DFT results

In experiments on Al0.5In0.5N (alloy, wurtzite, P63mc), the optical gap is 2.56 eV (film, sputtered on sapphire, degenerate n-type 10^20-10^21 cm-3, Burstein-Moss shifted). When InAlN2 [P3m1] (at 6 GPa) is calculated with DFT-HSE06, the calculated smallest direct gap is 2.209 eV.
When In3GaSe4 (indium gallium selenide) [#160] is calculated with GW (G₀W₀@r²SCAN), the calculated smallest direct gap is 1.295 eV.
When BaLuO6Br [#149] (at 6 GPa) is calculated with DFT-PBEsol, the calculated smallest direct gap is 1.150 eV.
We ran DFT (LDA) on ZrSn2S3Se3 [#156] (+1% biaxial strain in the (0001) plane) and found that its calculated smallest direct gap is 0.811 eV.
When MoSTe [#160] (+2% biaxial strain in the (0001) plane) is calculated with HSE06+D3(BJ), the calculated smallest direct gap is 1.649 eV.
When orthorhombic sodium tetrafluoroborate is calculated with DD-RSH-CAM, the calculated smallest direct gap is 16.27 eV.
Experimentally, unstrained PbTe (rocksalt, Fm-3m) has a smallest direct gap of 0.32 eV (300 K). When lead telluride (PbTe) [#194] (-1.2% biaxial strain in the (11-20) plane) is calculated with DFT-HSE06, the calculated smallest direct gap is 0.411 eV.
When GeSiC2 [P-6m2] (+1% uniaxial strain along [1-100]) is calculated with r²SCAN+D3(BJ), the calculated smallest direct gap is 1.885 eV.
We ran DFT-PBEsol on LiAl2NbO6 (lithium aluminum niobium oxide) [#146] and found that its calculated smallest direct gap is 3.604 eV.
When SrGa2P2 (strontium gallium phosphide) [#194] (on the lattice of SrAl2P2) is calculated with optPBE-vdW, the calculated smallest direct gap is 0.410 eV.
We ran r²SCAN+D3(BJ) on C4N6 [Cmce] (at 2 GPa) and found that its calculated smallest direct gap is 1.502 eV.
When Al3GaP2As2 [#38] (-0.8% uniaxial strain along [100]) is calculated with HISS, the calculated smallest direct gap is 2.416 eV.
We ran DSH on CuCdAlS3 (copper cadmium aluminum sulfide) [#8] (+2% biaxial strain in the (001) plane, other dimensions held) and found that its calculated smallest direct gap is 2.560 eV.
We ran DFT-HSE06 on SrMg2Ti2O7 [Imm2] (-2% uniaxial strain along [100]) and found that its calculated smallest direct gap is 4.713 eV.
Experiment gives unstrained ZnMoO4 (wolframite, P2/c) a band gap of 3.22 eV. When beta-zinc molybdate (-1.5% uniaxial strain along [001]) is calculated with DFT-HSE06, the calculated smallest direct gap is 3.816 eV, the energy relative to the unstrained cell is 1.320 meV/atom and the uniaxial stress, positive in tension is -2.695 GPa.
We ran GW (G₀W₀@r²SCAN) on BaSr3Mg2As4 (barium strontium magnesium arsenide) [#8] (on the lattice of BaSr3Mg2P4) and found that its calculated smallest direct gap is 1.981 eV.
We ran r²SCAN0 on In2Ga3As2Sb3 [#160] (+0.5% biaxial strain in the (10-10) plane) and found that its calculated smallest direct gap is 0.462 eV, its energy relative to the unstrained cell is 0.686 meV/atom and its mean in-plane stress, positive in tension is 0.733 GPa.
We ran DFT-r2SCAN on SrSb2SnO6 [#146] (at 4 GPa) and found that its calculated smallest direct gap is 3.132 eV.
When K2Li2SeTe [#99] (-2.4% uniaxial strain along [110]) is calculated with r²SCAN+D3(BJ), the calculated smallest direct gap is 3.086 eV.
We ran DFT-HSE06 on RbKTe (rubidium potassium telluride) [#129] and found that its calculated smallest direct gap is 2.599 eV.
In experiments on AlAs (zincblende, F-43m) at ambient pressure, the smallest direct gap is 3.14 eV (300 K, transmission). When zinc-blende AlAs [F-43m] (at 1.5 GPa) is calculated with SCAN, the calculated smallest direct gap is 2.705 eV.
When rocksaline MgMoN2 (+0.8% uniaxial strain along [11-20]) is calculated with DFT (LDA), the calculated smallest direct gap is 1.509 eV.
When NaAuF2 [P63/mmc] (on the lattice of NaAgF2) is calculated with DFT-HSE06, the calculated smallest direct gap is 1.968 eV and the median energy of the optical transitions is 8.307 eV.
In experiments on unstrained Ag2CdSiS4 (Pmn21), the band gap is 2.56 eV (powder, diffuse reflectance). When wurtz-stannite Ag2CdSiS4 (+2.4% biaxial strain in the (010) plane) is calculated with v2-sregTM, the calculated smallest direct gap is 1.216 eV.
When Hg5S4Se [#44] is calculated with DFT-HSE06, the calculated smallest direct gap is 0.191 eV.
When In4PAsSb2 [P-4m2] is calculated with HISS+SOC, the calculated smallest direct gap is 0.398 eV and the hole mass (harmonic mean over directions) is 0.073 m_e.
When Be2SeTe [#122] (+2.25% biaxial strain in the (100) plane, other dimensions held) is calculated with B3PW91, the calculated smallest direct gap is 3.541 eV.
When Sr2AlTaO6 [I4/m] is calculated with DFT-HSE06, the calculated smallest direct gap is 5.270 eV, the shear modulus (Hill average) is 117.3 GPa, the Young's modulus (Hill average) is 291.2 GPa, the elastic constant C11 is 351.8 GPa, the elastic constant C12 is 89.12 GPa and the elastic constant C13 is 121.3 GPa.
When K2HOCl [#11] (+1% uniaxial strain along [001]) is calculated with SCAN+rVV10, the calculated smallest direct gap is 4.327 eV.
When AuCuHgSnS4 [#82] is calculated with PBE0, the calculated smallest direct gap is 1.073 eV.
When Mg5HgS2Se2Te2 [P1] is calculated with r²SCAN+D4+SOC, the calculated smallest direct gap is 1.827 eV.
When Ga5As4Sb [#82] is calculated with r²SCAN0, the calculated smallest direct gap is 1.976 eV.